With r2SCAN, we obtain for B8 BaO (ε_biax = +1% in the (0001) plane) (remark: without LO-TO splitting) a highest optical phonon frequency at Γ of 425 1/cm. Experimentally, unstrained BaO (Fm-3m) has a highest zone-centre phonon of 146 cm⁻¹ (infrared TO mode).
With PBEsol, we obtain for Co2MgO4 (space group #227) (relaxed from Fd-3m) (remark: doubtful: it includes the strain energy of another functional's geometry) an energy relative to the Pmmn phase of -61.48 meV atom⁻¹.
With MACE-MPA-0 (machine-learned potential), we obtain for Sr2ZrTiO6 (space group I4/m) (+1.5% biaxial strain in the (001) plane) a strain energy of 4.982 meV atom⁻¹ and an avg. in-plane stress (+ = tension) of 3.916 GPa.
Calculations on ordered Sn0.75Ge0.25Te (space group #160) (under biaxial strain of +2.4% in the (10-10) plane, other dimensions fixed) with PBE0 yield a calculated min. direct gap of 1.010 eV.